Calculated properties

At the HSE level, the CoPt8(110) surface in I4/mmm, no. 139 (slab thickness = 17.5 Å) (remark: doubtful: it includes the strain energy of another functional's geometry) shows an E_surf of 1.98 J/m^2.

According to HSE, Li3BiO4 in I-43m, no. 217 has an E_f of -1.50 eV per atom.

According to HSE, Ge_{Sb} in Ba2LaSbO6 in C2/m, no. 12 (1 in every 4 substituted) has a calculated largest eigenvalue gap in the neighborhood of the Fermi level of 4.928 eV, a calculated HOMO-LUMO gap of 0.706 eV, a net spin magnetic moment per cell of 1 Bohr magnetons and a maximum spin magnetic moment on a single atom of 0.261 Bohr magnetons.

At the LDA level, the (100) surface of MnBiS2Br in C2/m (12.5 Å film) (remark: not the ground state) shows an ionization potential of 4.19 eV.

At the r²SCAN level, L10 CoPt in P4/mmm shows a mean atomic volume of 13.4 Å3/atom. In experiments on it, the volume is 13.34 Å³/atom (diffraction).

At the HSE level, neutral V_{Sb} (site 3 of 3) in ordered In0.25Al0.75P0.25Sb0.75 in Pmm2, no. 25 (32-atom simulation cell) (remark: doubtful) shows a net spin magnetic moment per cell of 0.500 Bohr magnetons and a maximum spin magnetic moment on a single atom of 0.044 Bohr magnetons.

At the GGA-PBEsol level, the BaZn2Si2(100) surface in I4/mmm, no. 139 (slab thickness = 8.9 Å) shows a density of states within about 0.2 eV of the Fermi energy of 0.291 states/eV per atom.

At the r²SCAN level, the Mg3La4Ge(110) surface in P4/mmm, no. 123 (slab thickness = 11.1 Å) shows a calculated E_gap of 0.00 eV.

According to MACE-MPA-0 (machine-learned potential), ordered SnSi1.5Ge1.5C in I-4m2, no. 119 (remark: doubtful: it relaxed to a cell whose proportions differ from the given one's by over 8%) has a Hill-averaged shear modulus G_H of 33.59 GPa, a Young's modulus (Voigt–Reuss–Hill average) of 89.86 GPa, a C11 of 139.2 GPa, a C12 of 53.19 GPa, a C13 of 77.45 GPa and a C33 of 137.9 GPa.

At the PBEsol+SOC level, Si2N2O in Cmc21, no. 36 shows a calculated largest eigenvalue gap in the neighborhood of the Fermi level of 4.992 eV and a calculated HOMO-LUMO gap of 4.992 eV.

According to r2SCAN+D3(BJ), N_{Se} in 1T-VSe2 (1 in every 18 substituted) has a density of states within about 0.4 eV of the Fermi energy of 0.501 states/eV per atom, a spin polarization around the Fermi energy of 73.70 %, a net spin magnetic moment per cell of 8.881 Bohr magnetons and a maximum spin magnetic moment on a single atom of 1.405 Bohr magnetons.

At the r2SCAN+D3(BJ)-ATM level, TiSi3C4 in Cm shows a directionally averaged hole effective mass (harmonic mean) of 1.174 mₑ.

At the GGA-PBEsol level, RuAgO4 in P-1 shows a density of states within about 0.4 eV of the Fermi energy of 0.519 states/eV per atom.

At the HSE level, the (11-20) surface of CdHg3S2Te2 in R3m (4.4 Å film) shows a calculated E_gap of 2.15 eV.

At the GGA-PBEsol level, a (110) thin film of ErPd2Sn (about 9 Å thick, with yttrium in place of the outermost erbium) (remark: doubtful) shows a density of states within about 0.2 eV of the Fermi energy of 1.449 states/eV per atom and a spin polarization around the Fermi energy of -60.31 %.

At the r²SCAN level, the (11-20) surface of AgInSeTe in R3m (6.7 Å film) shows an ionization potential of 5.35 eV.

According to HSE, K substituting for Rb (16-fold site) in Rb4Au2O in P-1 (1 in 20) has a calculated largest eigenvalue gap in the neighborhood of the Fermi level of 1.536 eV and a calculated HOMO-LUMO gap of 1.536 eV.

According to PBEsol+D3, Al3PAsSb in C222, no. 21 has a calculated largest eigenvalue gap in the neighborhood of the Fermi level of 0.878 eV and a calculated HOMO-LUMO gap of 0.878 eV.

According to HSE, CaScSe2 in P4/nmm has a calculated E_gap of 0.00 eV.

According to r2SCAN+rVV10, CrSb3SeS7 in R3m, no. 160 has a D_calc of 4.401 g/cm3, a nearest-neighbor distance averaged over all atoms of 2.497 Å, an a-axis lattice constant of 7.271 Å, a cell length c of 17.82 Å, an average distance from S to its 3 nearest neighbors of 2.539 Å and an average distance from Se to its 3 nearest neighbors of 2.719 Å.

At the HSE level, Sr6AgCu in P-31c, no. 163 shows a density of states within about 0.4 eV of the Fermi energy of 0.778 states/eV per atom.

At the PET-OMat-S (machine-learned potential) level, Bi_{Se} (next to 1 Ca, 4 Mg and 1 Mn) in CaMg2MnSe4 in Fmmm, no. 69 (1 in every 16 substituted) shows a substitution energy of 2.85 eV.

At the r2SCAN+D3(BJ)-ATM level, the Mg3YSc3(0001) surface in P63/m, no. 176 (slab thickness = 13.1 Å) shows a density of states within about 0.2 eV of the Fermi energy of 1.572 states/eV per atom.

At the GGA-PBEsol level, the Ca2NiCuSn4(010) surface in Amm2, no. 38 (slab thickness = 10.9 Å) shows a density of states within about 0.2 eV of the Fermi energy of 0.477 states/eV per atom.